Simulation summary

Task: estimate the GGA-PBE result for B2 LuAu (Pm-3m).
Answer: volume 22.1 Å³/atom
Experimentally, it has a volume of 21.35 Å³/atom (diffraction).

Q: What does r²SCAN give for Ta2GaC MAX phase (P63/mmc)?
A: The volume is 14.2 Å³/atom.

Q: What does GGA-PBE give for orthorhombic CrCoB2 (Pmc21)?
A: The volume is 8.2 Å³/atom.

Task: estimate the HSE06+D3 result for tetragonal LiMnP (P4/nmm).
Answer: volume 16.0 Å³/atom

Q: What does r²SCAN give for Heusler Au2MnIn?
A: The volume is 18.0 Å³/atom.

Task: estimate the r2SCAN+U+rVV10 result for Fe3S2Br5 (Imm2).
Answer: volume 30.3 Å³/atom

Q: What does r²SCAN give for orthorhombic BiNBr3 (F222)?
A: The volume is 41.4 Å³/atom.

Q: What does r²SCAN give for orthorhombic Ca3TlAs (Cmcm)?
A: The volume is 31.8 Å³/atom.